{"compound": "YSc2InN4", "space_group": "I4/mmm, #139", "system": "+1% strain applied along the [110] axis", "method": "PET-MAD-S 1.6 (machine-learned potential)", "volume [Å³/atom]": 12.7}
{"compound": "Mg2Nb2O7", "space_group": "C2/m, #12", "method": "DFT (r2SCAN)", "volume [Å³/atom]": 13.5}
{"compound": "HfGeS4", "space_group": "I41/a, #88", "method": "SevenNet-l3i5 (machine-learned potential)", "volume [Å³/atom]": 19.7}
{"compound": "ScAgGa", "space_group": "P-6m2", "method": "rSCAN", "volume [Å³/atom]": 18.4}
{"compound": "Ti2TaNb3", "space_group": "P3m1", "method": "MACE-MPA-0 (machine-learned potential)", "volume [Å³/atom]": 17.9}
{"compound": "TaWMo", "space_group": "Amm2, #38", "method": "EAM (force field)", "volume [Å³/atom]": 16.4}
{"compound": "Ag2CuTaTe4", "space_group": "P-42m, #111", "method": "hybrid DFT (HSE06)", "volume [Å³/atom]": 31.7}
{"compound": "ZrSSe", "space_group": "Pmn21", "method": "r2SCAN+rVV10", "volume [Å³/atom]": 24.7}
{"compound": "ZrNi2Cd3", "space_group": "P6/mmm, #191", "method": "hybrid DFT (HSE06)", "volume [Å³/atom]": 17.8}
{"compound": "Y2Ir3Zn", "space_group": "R-3m, #166", "method": "N12", "volume [Å³/atom]": 17.5}
{"compound": "ZnS", "space_group": "P3m1", "system": "+2.4% biaxial strain in the (0001) plane", "method": "DFT (r2SCAN)", "volume [Å³/atom]": 20.2, "observed": "unstrained ZnS (4-layer polytype, P63mc): volume = 19.81 Å³/atom (diffraction)"}
{"compound": "rutile TaO2", "space_group": "P42/mnm", "method": "PET-OMAD-S (machine-learned potential)", "volume [Å³/atom]": 11.6, "observed": "TaO2 (I41/a): volume = 11.31 Å³/atom (diffraction)"}
{"compound": "KNa4CuO2Se", "space_group": "P4/mmm, #123", "method": "HSE12", "volume [Å³/atom]": 20.7}
{"compound": "L12 Mn3Ge", "space_group": "Pm-3m", "system": "-2.4% uniaxial strain along [001]", "method": "hybrid DFT (HSE06)", "remark": "doubtful", "volume [Å³/atom]": 16.7}
{"compound": "VWIr2", "space_group": "Cmmm", "method": "hybrid DFT (HSE06)", "volume [Å³/atom]": 14.2}
{"compound": "Pd2Ni4ZnCd5", "space_group": "I4/mmm", "system": "at 6 GPa", "method": "HSE12s", "volume [Å³/atom]": 14.4}
{"compound": "WSi3O8", "space_group": "Immm, #71", "method": "DFT (PBEsol)", "volume [Å³/atom]": 8.7}
{"compound": "TiTa2Nb3", "space_group": "P4/mmm, #123", "system": "-3% strain applied along the [110] axis", "method": "hybrid DFT (HSE06)", "volume [Å³/atom]": 17.7}
{"compound": "PdNiGa", "space_group": "P4/nmm, #129", "method": "DFT (r2SCAN)", "volume [Å³/atom]": 13.4}
{"compound": "In4NAs2Sb", "space_group": "I-4, #82", "method": "DFT (PBEsol)", "volume [Å³/atom]": 25.7}
{"compound": "LaAuSb2", "space_group": "P4/nmm", "method": "DFT (PBEsol)", "volume [Å³/atom]": 25.3, "observed": "volume = 25.66 Å³/atom (diffraction)"}
{"compound": "Mg4SSe2Te", "space_group": "R3m, #160", "method": "hybrid DFT (HSE06)", "volume [Å³/atom]": 27.1}
{"compound": "lithium azide", "space_group": "C2/m, #12", "method": "rSCAN", "volume [Å³/atom]": 10.5}
{"compound": "NbPt2", "space_group": "Fd-3m", "method": "MACE-MPA-0 (machine-learned potential)", "volume [Å³/atom]": 16.9, "observed": "NbPt2 (Immm): volume = 15.60 Å³/atom (diffraction)"}